First-principles data

With HSE06, we obtain for ScNa3Cl6 (P2_1/c) ((001) biaxial strain, ε_∥ = -2.4%, ε_⊥ = 0) a computed smallest direct gap of 5.733 eV. Calculations on SnC3O8 (P3m1) with PBE0@PBE yield a computed smallest direct gap of 3.938 eV. With PBE, we obtain for Al3Ga5N8 (Cm) (Cm-type order, 58% pairs of dissimilar atoms) a computed smallest direct gap of 2.551 eV. In the lab, unstrained Y2O3 (Ia-3) shows a band gap of 5.6 eV (approximate value). With GW (G0W0 from PBEsol), we obtain for A-type yttrium sesquioxide (P-3m1) ((11-20) biaxial strain, ε_∥ = +3%, ε_⊥ = 0) a computed smallest direct gap of 5.685 eV. With PBE0@PBE, we obtain for Mo3WS8 (P-6m2) ((0001) biaxial strain, ε_∥ = +1%, ε_⊥ = 0) a computed smallest direct gap of 2.815 eV. With GW (G0W0 from PBE), we obtain for BAl2N3 (P3m1) (at 12 GPa) a computed smallest direct gap of 5.596 eV. As measured, unstrained ZnS (sphalerite, F-43m) has a band gap of 3.6 eV (at Γ). Calculations on zinc monosulfide (P6_3mc) ((0001) plane strained biaxially by +2%) with PBEsol yield a computed smallest direct gap of 1.868 eV. With PBEsol, we obtain for HfSi5N8 (F-43m) a computed smallest direct gap of 3.413 eV. Experimentally, BN (hexagonal layered, P63/mmc) has a smallest direct gap of 6.36 eV (film, 300 K, photocurrent excitation spectroscopy). With LDA, we obtain for wurtzite boron nitride ((10-10) plane strained biaxially by +1%) a computed smallest direct gap of 8.185 eV. In experiments on LiF (Fm-3m), the optical gap is 12.6 eV (lowest exciton). With HSE06@PBE, we obtain for B1 lithium fluoride a computed smallest direct gap of 11.47 eV. Calculations on a sheet of PtTe2 with HSE06@PBE yield a computed smallest direct gap of 1.374 eV. With PBEsol, we obtain for NaAg2Br2I (P3m1) (+1% biaxial strain in the (11-20) plane) a computed smallest direct gap of 1.190 eV. Experiment gives AlAs (F-43m) a smallest direct gap of 3.14 eV (zincblende, 300 K, transmission). Calculations on cubic aluminium arsenide with GW (G0W0 from PBEsol) yield a computed smallest direct gap of 2.893 eV. With HSE06@PBE, we obtain for LiLa4AuO8 (Cmmm) (+3% uniaxial strain along [001]) a computed smallest direct gap of 3.382 eV. Calculations on Sn3HfO8 (P-42m) (at 4 GPa) with HSE06@PBE yield a computed smallest direct gap of 3.524 eV. Calculations on half-Heusler PtTiGe (F-43m) with HSE06 yield a computed smallest direct gap of 2.591 eV. With GFN1-xTB (tight binding), we obtain for GeSi7 (Pmm2) a computed smallest direct gap of 0.490 eV. Measurements on Mg0.25Zn0.75O (alloy, wurtzite, P63mc) find a band gap of 3.8 eV (film, 300 K, optical absorption). Calculations on Zn3MgO4 (Cm) with GW (G0W0 from PBE) yield a computed smallest direct gap of 2.716 eV. Calculations on BiSbTe3 (R3m) with GW (G0W0 from PBE) yield a computed smallest direct gap of 0.282 eV. As measured, Ga4PAs3 (alloy, F-43m) has a band gap of 1.72 eV (film, photoluminescence). With GW (G0W0 from PBE), we obtain for Ga4PAs3 (Pmm2) a computed smallest direct gap of 1.216 eV. Calculations on Al2Ga3As2Sb3 (Imm2) (+5.4% shear deformation between [001] and [010]) with HSE06@PBE yield a computed smallest direct gap of 0.763 eV. With RPBE, we obtain for ZnCdO2 (P-4m2) (remark: doubtful: the gap is so narrow that the bands may be crossed or inverted) a computed smallest direct gap of 0.083 eV. With LDA, we obtain for Mg2GeSiN4 (Pc) (+1.5% shear deformation between [100] and [010]) a computed smallest direct gap of 3.836 eV. With PBE+D3(BJ), we obtain for Ga4Se3S (P3m1) a computed smallest direct gap of 0.957 eV. Calculations on In2PAs (F-43m) ((001) plane strained biaxially by -1.6%) with AM05 yield a computed smallest direct gap of 0.152 eV. Calculations on Sr2HfZrO6 (P4/mmm) (at 5 GPa) with HSE06@PBE yield a computed smallest direct gap of 5.715 eV. Measurements on ZrSe2 (P-3m1) find a smallest direct gap of 1.61 eV. With HSE06@PBE, we obtain for zirconium(IV) selenide (P4_2/nmc) a computed smallest direct gap of 1.466 eV. With PBE0@PBE, we obtain for cubic barium dichloride (Fm-3m) a computed smallest direct gap of 7.715 eV. With LDA, we obtain for BAl3As4 (Amm2) (-1.5% biaxial strain in the (100) plane) a computed smallest direct gap of 0.438 eV. Calculations on monoclinic potassium chlorostannate with HSEsol yield a computed smallest direct gap of 4.193 eV. Calculations on Ge3Si3N8 (R3) with HSE06 yield a computed smallest direct gap of 4.775 eV. Calculations on scandium orthotantalate (Pc) (at 12 GPa) with vdW-DF-C09 yield a computed smallest direct gap of 3.618 eV.